Calculated properties

formula  symmetry  system  functional  remark  result  measured
(11-20)-oriented In2AlSb3 surface  #156  6.8 Å slab  HSE06@PBE  -  theoretical band gap 0.57 eV  -
Ti2Cl3Br3  -  nanosheet  GGA-PBE  doubtful: the cell's symmetry or starting geometry may have kept it from a lower structure  theoretical widest gap near the Fermi level 1.927 eV; theoretical gap between filled and empty levels 0.049 eV  -
α-germanium selenide  -  nanosheet, 4L  rev-vdW-DF2  -  ionization energy 4.73 eV  GeSe (orthorhombic layered, Pnma): ionisation energy = 5.48 eV (XPS)
Mn2FeCo3P3  Amm2  -  GGA-PBE  -  net moment 0.89 μB/atom  -
MgZnHF3  Cmcm  (110) surface, 13.5 Å film  GGA-PBE  doubtful: it includes the strain energy of another functional's geometry  surface energy 0.65 J/m2  -
anhydrite (calcium sulfate)  -  (001) surface, 14.0 Å slab  LDA  -  theoretical band gap 5.53 eV  -
HfSnS2Se2  -  neutral Sn-on-S antisite in a sheet, 36-atom cell, from the pure elements  r²SCAN  doubtful: it includes the strain energy of another functional's geometry  defect formation energy 2.00 eV  -
CdI2-type titanium ditelluride  -  nanosheet, 2L  PBE+D3(BJ)  -  mean distance to the nearest neighbour 2.751 Å; height between the outermost atoms 9.980 Å; mean spacing of the layers 6.464 Å  -